Computed values

* c-boron arsenide, -3% uniaxial strain along [001]: GFN1-xTB (tight binding) atomic volume 12.9 Å^3/atom; vs expt.: unstrained BAs (F-43m): volume 13.63 Å³/atom (diffraction)
* ZnZr<sub>2</sub>Sn (I4/mmm, no. 139): GGA-PBEsol D(E) averaged from about 0.2 eV below to about 0.2 eV above E<sub>F</sub> 0.642 states/eV per atom, average electron speed at the Fermi level 4.397 10⁵ m/s, Hill shear modulus 51.21 GPa, Hill-averaged Young's modulus 133.2 GPa, single-crystal elastic constant C11 146.2 GPa, single-crystal elastic constant C12 94.70 GPa
* cadmium telluride, +0.8% uniaxial strain along [110]: TASK calculated energy gap 1.88 eV; vs expt.: unstrained CdTe (zincblende, F-43m): band gap 1.43 eV (298 K)
* Mg<sub>2</sub>Ru<sub>2</sub>O<sub>8</sub>ClF (Cm, no. 8): SevenNet-l3i5 (machine-learned potential) atomic volume 18.1 Å^3/atom
* Re<sub>4</sub>S<sub>4</sub>Te<sub>3</sub>Se (R3m, no. 160), -0.5% biaxial strain in the (0001) plane: rMS-RPBEl strain-induced change in total energy 0.607 meV/atom, ⟨σ<sub>∥</sub>⟩ (tension positive) -0.879 GPa
* NiCuIn<sub>4</sub> (P4/mmm, no. 123), on the lattice of NiAgIn4: PBEsol+DMFT calculated energy gap 0.00 eV
* CaNiGe (P4/nmm, no. 129): TM D(E) averaged from about 0.2 eV below to about 0.2 eV above E<sub>F</sub> 0.716 states/eV per atom
* Hf2Ir (I4/mcm): GGA-PBEsol min. optical phonon freq. at Γ (imag. as negative) 76.98 1/cm
* In3AlSbAs3 (Amm2): r²SCAN min. optical phonon freq. at Γ (imag. as negative) 42.76 1/cm
* Ir<sub>6</sub>Zn<sub>3</sub>Al<sub>2</sub>Ga (Immm, no. 71): SevenNet-l3i5 (machine-learned potential) min. optical phonon freq. at Γ (imag. as negative) 78.66 1/cm
* Ni<sub>2</sub>AgAl (Fmmm, no. 69): r²SCAN calculated energy gap 0.00 eV
* Cu<sub>2</sub>InGaS<sub>4</sub> (I-4, no. 82), -0.75% uniaxial strain along [110]: LDA strain-induced change in total energy 0.312 meV/atom, axial stress under uniaxial loading (tensile positive) -0.701 GPa